According to LDA, fcc cobalt has a density of electronic states g(E) within roughly 0.4 eV on either side of the Fermi level of 1.273 states/eV per atom, a spin polarization near the Fermi level of -56.05 % and a largest atomic spin magnetic moment of 1.621 Bohr magnetons. Experiment gives Co (cubic close-packed (fcc), nanocrystalline, Fm-3m) an ordered moment of 1.8 μB (film, 21.6 nm, for Co, 300 K, SQUID magnetometry).